## Pt7Ni2 in P-31m, at 5 GPa
PBEsol+SOC results
net magnetic moment: 0.31 μB per atom

## monoclinic InTaO4, biaxial ε_∥ = +1%, (001) plane
vdW-DF3-opt1 results
volume: 12.2 Å³ per atom
measured: unstrained InTaO4 (P2/c): volume = 11.98 Å³/atom (diffraction)

## MnCu4In in F-43m, ε_[110] = +3%, uniaxial
HSE results
net magnetic moment: 0.75 μB per atom

## CsLi2VO4 in I-42m
HSE12+SOC results
computed smallest direct gap: 5.733 eV

## RbLiTe in P-6m2
AM05 results
hole mass (harmonic mean over directions): 0.803 m_e

## AgZnPO4 in I-4, +1.6% biaxial strain in the (001) plane
r²SCAN results
volume: 14.2 Å³ per atom
measured: unstrained AgZnPO4 (P21/c): volume = 14.08 Å³/atom (296 K, diffraction)

## Cu2ZnCdV2O8 in C2/m
r²SCAN results
lowest optical phonon at the zone centre (negative if imaginary): 41.18 cm⁻¹
mean electronic relative permittivity: 6.115
long-wavelength refractive index (mean over directions): 2.473

## antifluorite Mg2Si, external pressure of 6 GPa
PET-MAD-S 1.6 (machine-learned potential) results
volume: 19.4 Å³ per atom
measured: Mg2Si (Fm-3m) at ambient pressure: volume = 21.22 Å³/atom (diffraction)

## HgI2Cl in P1
PET-MAD-S 1.6+D3(BJ) (machine-learned potential) results
volume: 36.4 Å³ per atom

## TaIrSi in F-43m, biaxial ε_∥ = -2.25%, (001) plane
BLYP results
volume: 17.9 Å³ per atom
measured: unstrained TaIrSi (Pnma): volume = 14.64 Å³/atom (diffraction)

## MgMnSi in P4/nmm
GGA-PBEsol results
volume: 15.1 Å³ per atom

## rock-salt InN, biaxial ε_∥ = -1.6%, (110) plane
HSE results
computed smallest direct gap: 2.016 eV
energy relative to the unstrained cell: 8.206 meV/atom
mean in-plane stress, positive in tension: -6.710 GPa
measured: unstrained InN (P63mc): band gap = 0.7 eV (approximate)

## BaO2 in Immm
LDA results
volume: 17.1 Å³ per atom
measured: BaO2 (I4/mmm): volume = 16.33 Å³/atom (diffraction)

## In7P4Sb3 in R3m
r2SCAN+SOC results
remark: doubtful: so small a gap may close between the k-points
computed band gap: 0.02 eV

## RuPt in P-3m1
r²SCAN results
density of states within about 0.2 eV of the Fermi level: 1.227 states/eV per atom
mean Fermi velocity: 4.116 10⁵ m/s
Drude plasma energy (mean over directions): 7.231 eV
Drude plasma energy (in the basal plane): 7.880 eV
Drude plasma energy (along c): 5.716 eV
resistivity times mean free path, ρλ (mean over directions): 5.162 10⁻¹⁶ Ω m²

## LiScPb2O6 in R3, ε_[11-20] = +1.6%, uniaxial
HSE results
computed band gap: 2.23 eV

## HfCuSn in P4/nmm
SevenNet-l3i5 (machine-learned potential) results
remark: doubtful: it relaxed to a cell whose proportions differ from the given one's by over 8%
shear modulus (Hill average): 20.19 GPa
Young's modulus (Hill average): 56.58 GPa
elastic constant C11: 116.5 GPa
elastic constant C12: 68.13 GPa
elastic constant C13: 100.1 GPa
elastic constant C33: 139.9 GPa

## NbFe5 in F-43m, external pressure of 6 GPa
r2SCAN+rVV10 results
net magnetic moment: 1.88 μB per atom

## SnGeS4 in I-4
HSE results
computed smallest direct gap: 3.332 eV

## NaBeAs in P-6m2
r²SCAN results
lattice constant a: 3.800 Å
lattice constant c: 4.549 Å
density: 3.121 g/cm³
mean distance to the nearest neighbour: 2.516 Å
measured: NaBeAs (Ni2In type, P63/mmc): density = 3.16 g/cm³ (directly measured density)

## TiMnIrNi in Pmmm
optB86b-vdW results
remark: not the ground state
density of states within about 0.2 eV of the Fermi level: 0.802 states/eV per atom
mean Fermi velocity: 3.037 10⁵ m/s
spin polarisation near the Fermi level: -40.64 %
largest spin moment on one atom: 3.135 μB

## MgLa2ZrO6 in R-3
SCAN results
volume: 13.1 Å³ per atom

## VIrGa in I4mm
AM05 results
volume: 13.5 Å³ per atom

## Cu5Au in C2/m
GGA-PBEsol results
density: 11.51 g/cm³
mean distance to the nearest neighbour: 2.557 Å
lattice constant a: 4.495 Å
lattice constant c: 4.467 Å
β of the conventional cell: 109.2 °
mean distance from the Au site to its 12 nearest neighbours: 2.607 Å

## InGaAl4P6 in P3m1
r²SCAN results
lattice constant a: 3.919 Å
lattice constant c: 19.23 Å
density: 3.105 g/cm³
mean distance to the nearest neighbour: 2.378 Å
shortest distance from In to its first shell of neighbours: 2.479 Å
longest distance from In to its first shell of neighbours: 2.550 Å

## Cs2AuAs in Cmcm
GGA-PBEsol results
transverse speed of sound in a polycrystal: 0.975 km/s
elastic Debye temperature: 99.72 K

## CuYSn in P6_3mc
HISS results
volume: 21.6 Å³ per atom

## Hg4S2SeTe in Cm
r²SCAN results
lowest optical phonon at the zone centre (negative if imaginary): 12.43 cm⁻¹

## IrRhZnSi in F-43m
HSE results
lowest optical phonon at the zone centre (negative if imaginary): 167.0 cm⁻¹

## ScInAl2O6 in P-3m1, external pressure of 8 GPa
HSE results
volume: 10.2 Å³ per atom

## Ga5AlAs4Sb2 in Pmm2
MACE-MPA-0 (machine-learned potential) results
volume: 25.5 Å³ per atom

## MgZr2Au in P4mm
PET-MAD-S 1.6 (machine-learned potential) results
volume: 21.0 Å³ per atom